Simulation summary

Formula  Space group  System  Functional  Remark  Result  lab value
Au2S3Sn  Cc  -  HISS+SOC  -  calculated energy band gap 2.14 eV  -
Co3Te4V  P-43m  -  HSE06  -  polycrystalline P-wave velocity 3.037 km/s; S-wave velocity of the polycrystalline material 1.449 km/s; Debye temperature from elastic constants 174.6 K  -
Ni9Cu2Ag  C2/m  -  LDA  -  total magnetic moment per atom 0.38 μB/atom  -
AlAuZr  F-43m  -  r2SCAN  -  volume 20.7 Å3/atom  -
GeSe  Cmc21  -  HSE06+D3(BJ)  -  calculated energy band gap 0.00 eV  GeSe (Pnma): band gap = 1.0 eV (single crystal, optical absorption)
Be2CdTe4Zn  P3m1  -  GAM  without LO-TO splitting  top zone-centre optical mode 452 1/cm  -
Ag3NbS3Se  R3m  -  r2SCAN  -  ΔH_f -0.57 eV per atom  -
AsBGaN  Amm2  -  rev-vdW-DF2  -  ΔH_f -0.24 eV per atom  -
AlNaS4Sn  I-4  -  PBEsol  -  calculated energy band gap 2.68 eV  -
K4SeTe  P4/mmm  -  vdW-DF-cx  without LO-TO splitting  top zone-centre optical mode 151 1/cm  -
NbO  P4/nmm  -  PBEsol+DMFT  -  largest long-lived d-shell local moment in the paramagnetic state 0.119 μB; largest instantaneous d-shell magnetic moment 1.582 μB; quasiparticle mass enhancement 1/Z 1.126  -
K2SSbScTe3  Pm  +2.4% axial strain along [001] at fixed cross-section  HSEsol  -  calculated energy band gap 1.88 eV  -
BaCaFeO5Sr  Imm2  -  HSE06  -  calculated energy band gap 0.00 eV  -
Ga7N2P2As3  R3m  +0.75% biaxial strain in the (0001) plane  r2SCAN  without LO-TO splitting  top zone-centre optical mode 595 1/cm  -
Br2Li4O  I4/mmm  +2.25% axial strain along [110] at fixed cross-section  HSE06  -  calculated energy band gap 5.90 eV  -
BeCu2S4Si  I-42m  biaxially strained by +3% in the (100) plane, cell otherwise fixed  r2SCAN+D4  -  static dielectric constant 8.9  -
Al2In3N2P3  R3m  -  PET-OMat-S+D3(BJ) (machine-learned potential)  -  volume 19.1 Å3/atom  -
scheelite-type YVO4  I41/a  -  rSCAN  -  calculated smallest direct gap 3.094 eV  YVO4 (I41/amd): band gap = 3.7 eV (phosphor host, Eu activated)
Sc2HfZn6  P6/mmm  -  MACE-MPA-0 (machine-learned potential)  -  ΔH_f -0.32 eV per atom  -
Al2Se4Te  I4/m  -3% axial strain along [110] at fixed cross-section  SOGGA  doubtful: the k-points may have missed a band edge, or a crossing of bands  calculated smallest direct gap 1.774 eV  -
AgPdSc  Cmcm  -  PBEsol  -  bulk elastic modulus 120 GPa  -
AlAs2Ga2P  Imm2  -  HSE06  doubtful: it includes the strain energy of another functional's geometry  ΔH_f -0.54 eV per atom  -
Au7Sn  Fm-3m  in the Pt7Sn lattice  LDA (VWN)  -  N(E) within ~0.2 eV of E_F 0.292 states/eV per atom  -
Al3RuTa2  P63/mmc  -  MACE-MPA-0 (machine-learned potential)  -  lowest Γ-point phonon frequency excluding acoustic modes (imaginary reported as negative) 76.00 1/cm  -
La2ZnO4  I4/mmm  -  r2SCAN  -  calculated energy band gap 1.05 eV  -
CdSb4Sn2Zn  I-4  under 4.5 GPa  PET-OMat-S (machine-learned potential)  without LO-TO splitting  top zone-centre optical mode 209 1/cm  -
As4MoTa2W  Amm2  -  PET-OMat-S (machine-learned potential)  -  lowest Γ-point phonon frequency excluding acoustic modes (imaginary reported as negative) 81.01 1/cm  -
HgMgS2  P3m1  +2.25% axial strain along [1-100] at fixed cross-section  AM05  -  calculated smallest direct gap 0.472 eV  -
RuPd5  P-62m  -  rSCAN  -  N(E) within ~0.2 eV of E_F 1.864 states/eV per atom  -
AgCu2  Fd-3m  in the Cu2In lattice  AM05+SOC  -  N(E) within ~0.2 eV of E_F 0.338 states/eV per atom  -
IrTa3Zr2  R-3m  -  PBEsol  -  volume 18.9 Å3/atom  -
Se8Sn3Ti  P2/m  -  HSE06+D3(BJ)  -  ΔH_f -0.61 eV per atom  -